DFT results

Formula & Space group & Case & Method & Remark & Result & experiment \\
\hline
orthorhombic WMoGeSi3 & Amm2 & (010)-oriented surface, 4.6 Å film & PET-MAD-S 1.6 (machine-learned potential) & - & surface energy 2.07 J/m² & - \\
tetragonal ZnCuF4 & I4/mcm & - & GGA-PBE & doubtful & hole mass (harmonic mean over directions) 5.874 m_e & - \\
trigonal Al2InB3N6 & P31m & - & GGA-PBEsol & - & density 4.442 g/cm³; mean distance to the nearest neighbour 1.662 Å; lattice constant a 5.050 Å; lattice constant c 4.828 Å; mean distance from Al to its 4 nearest neighbours 1.831 Å; mean distance from In to its 4 nearest neighbours 2.050 Å & - \\
antifluorite magnesium silicide & - & neutral silicon self-interstitial, 24-atom cell & HSE & doubtful & net spin moment of the cell 0.244 μB; largest spin moment on one atom 0.005 μB & - \\
tetragonal ZnIn2 & I4/mcm & (101)-oriented surface, 10.9 Å film & GGA-PBE & - & work function 3.97 eV & - \\
Y2C2IBr & - & selenium incorporated on the bromine sublattice in a sheet, 1 in 4 & GGA-PBE & - & lattice constant a 3.878 Å; lattice constant b 7.144 Å; height between the outermost atoms 6.801 Å; mean distance from the doped site to its 3 nearest neighbours 2.796 Å; change in area per atom 0.232 % & - \\
orthorhombic MgZnSiO4 & I2_12_12_1 & - & GGA-PBEsol & doubtful & hole mass (harmonic mean over directions) 3.032 m_e & - \\
tetragonal magnesium germanium arsenide & I-42d & (110)-oriented surface, 4.2 Å film & GGA-PBEsol & - & ionization energy 5.41 eV & - \\
arsenopyrite-type RuSbTe & P21/c & (001) surface, 12.1 Å film & GGA-PBEsol & - & surface energy 1.09 J/m² & - \\
MgCdZnO3 & Cm & (010) surface, 6.6 Å film & GGA-PBEsol & - & electron affinity 4.28 eV & - \\
rhombohedral GaAlO3 & R3c & (11-20)-oriented surface, 4.9 Å film & GGA-PBEsol & - & calculated smallest direct gap 2.049 eV & GaAlO3 (alloy, R-3c): band gap 6.45 eV (film, XPS energy-loss onset) \\
monoclinic PtCu2Al2 & C2/m & - & EAM (force field) & - & shear modulus (Hill average) 38.38 GPa; Young's modulus (Hill average) 104.3 GPa; Poisson's ratio (Hill average) 0.358; longitudinal speed of sound in a polycrystal 4.381 km/s; transverse speed of sound in a polycrystal 2.060 km/s; elastic Debye temperature 287.7 K & - \\
tetragonal CuSnO2 & P4mm & 2D form, 3 layers & PBEsol+U & doubtful & density of states within about 0.2 eV of the Fermi level 0.381 states/eV per atom & - \\
tetragonal Pb5S2Se2Te & I4mm & (100)-oriented surface, 6.5 Å film & PET-OMAD-S (machine-learned potential) & - & surface energy 0.50 J/m² & - \\
tetragonal Tl2AlInSe4 & I-42m & - & PW91 & doubtful: it includes the strain energy of another functional's geometry & formation energy -0.63 eV per atom & - \\
NiAs-type PtSn & - & (10-10)-oriented surface, 10.7 Å film & r²SCAN & doubtful & work function 4.52 eV & - \\
In4GaP5 & Cm & neutral P vacancy (site 1 of 5), 30-atom cell & GGA-PBEsol & doubtful & net spin moment of the cell 0.104 μB; largest spin moment on one atom 0.014 μB & - \\
Cs2PbSnI5Br & Pmmm & - & revPBE+D3(BJ) & - & electron effective mass 0.12 electron masses & - \\
tetragonal Si2GeC & P-4m2 & - & GFN1-xTB (tight binding) & - & density of states within about 0.4 eV of the Fermi level 0.113 states/eV per atom; shear modulus (Hill average) 65.95 GPa; Young's modulus (Hill average) 168.3 GPa; Poisson's ratio (Hill average) 0.276; longitudinal speed of sound in a polycrystal 7.714 km/s; transverse speed of sound in a polycrystal 4.289 km/s & - \\
2H-tantalum disulfide & P6_3/mmc & 2D form, 3 layers & GGA-PBE & - & density of states within about 0.2 eV of the Fermi level 0.741 states/eV per atom & - \\
orthorhombic MoWSi4 & Cmmm & - & GGA-PBE & - & density of states within about 0.4 eV of the Fermi level 0.124 states/eV per atom & - \\
rhombohedral MgZn4Te5 & R3m & (11-20)-oriented surface, 4.4 Å film & GGA-PBE & - & mean distance to the nearest neighbour 2.613 Å; distance between the film's outermost nuclei 2.937 Å; shortest distance between two atoms 2.592 Å & - \\
monoclinic gallium telluride & C2/m & 2D form, 2 layers & PBE+D3(BJ) & - & hole mass (harmonic mean over directions) 4.010 m_e & - \\
Ruddlesden–Popper Sr3Ti2O7 & - & neutral vacancy on the oxygen sublattice (site 3 of 3), 48-atom cell & GGA-PBE & - & mean outward shift of the defect site's first shell of neighbours 0.241 Å; largest shift of a host atom 0.241 Å & - \\
trigonal ZrPtS4 & P3m1 & - & PBE+D3(BJ) & - & lattice constant a 3.590 Å; lattice constant c 10.95 Å & - \\
rhombohedral NaCoOTe & R3m & (11-20)-oriented surface, 4.9 Å film & GGA-PBEsol & doubtful: the cells may differ in a second way, such as a distortion that only some of them made, so their differences needn't come from the stated change & mean distance to the nearest neighbour 2.113 Å; distance between the film's outermost nuclei 4.934 Å; shortest distance between two atoms 1.842 Å & - \\
NbZr3O8 & Pmm2 & neutral O vacancy (site 3 of 6), 24-atom cell, from the pure elements & rVV10 & doubtful: it includes the strain energy of another functional's geometry & formation energy 5.43 eV & - \\
cubic Pb4Te3S & Pm-3m & - & GGA-PBEsol & - & volume 31.6 Å³ per atom & - \\
WMoSe3S & P3m1 & - & GFN1-xTB (tight binding) & - & calculated band gap 0.85 eV & - \\
monoclinic Ba2LaTaO6 & C2/m & neutral tantalum self-interstitial, 30-atom cell & GGA-PBEsol & doubtful & net spin moment of the cell 3.001 μB; largest spin moment on one atom 1.377 μB & - \\
trigonal GaAlBAs3 & P3m1 & (11-20)-oriented surface, 3.8 Å film & GGA-PBE & - & surface energy 0.37 J/m² & - \\
Mg3SbAsP4 & P-43m & - & GGA-PBEsol & - & density 3.046 g/cm³; mean distance to the nearest neighbour 2.551 Å; lattice constant a 5.986 Å; mean distance from Sb to its 4 nearest neighbours 2.667 Å; mean distance from As to its 4 nearest neighbours 2.517 Å & - \\